First-principles data

| Compound | Symmetry | experiment | Theory | Mean atomic volume [Å^3/atom] |
|---|---|---|---|---|
| β'-Mo9O26 | - | volume = 13.86 Å³/atom (diffraction) | r²SCAN+U | 14 |
| Ga2Se3 | I41md | Ga2Se3 (Cc): volume = 24.56 Å³/atom (diffraction) | r2SCAN | 28 |
| B20 chromium monosilicide | - | volume = 12.33 Å³/atom (diffraction) | r2SCAN | 12 |
| tetragonal ordered BeTe0.6Se0.4 | I-4m2, #119 | - | r²SCAN+rVV10 | 20 |